Calculated properties

Mo5B6 in Cmmm; SevenNet-0 (machine-learned potential); volume 10 Å³ per atom
Sr4CuCoN4 in C2/m, +0.5% biaxial strain in the (001) plane; r2SCAN; energy relative to the unstrained cell 0.338 meV/atom; mean in-plane stress, positive in tension 0.710 GPa
LiPTeO$_6$ in #74; r2SCAN; calculated band gap 2.6 eV
rock-salt SrTe in Fm-3m, +0.8% biaxial strain in the (001) plane; PBEsol; lowest optical phonon at the zone centre (negative if imaginary) 114.7 cm⁻¹
TaRuCN in R3m; SCAN; hole mass (harmonic mean over directions) 0.090 m_e
HgZnSeTe in R3m, on the lattice of CdZnSeTe; HSE06; calculated smallest direct gap 0.667 eV
Hg4S2SeTe in R3m; PET-OMAD-S (machine-learned potential); lowest optical phonon at the zone centre (negative if imaginary) 18.30 cm⁻¹
spinel CdAl$_2$Se$_4$; r2SCAN; bulk modulus 72 GPa [measured: CdAl2Se4 (I-4): bulk modulus 52.1 GPa (at room temperature, by high-pressure x-ray diffraction)]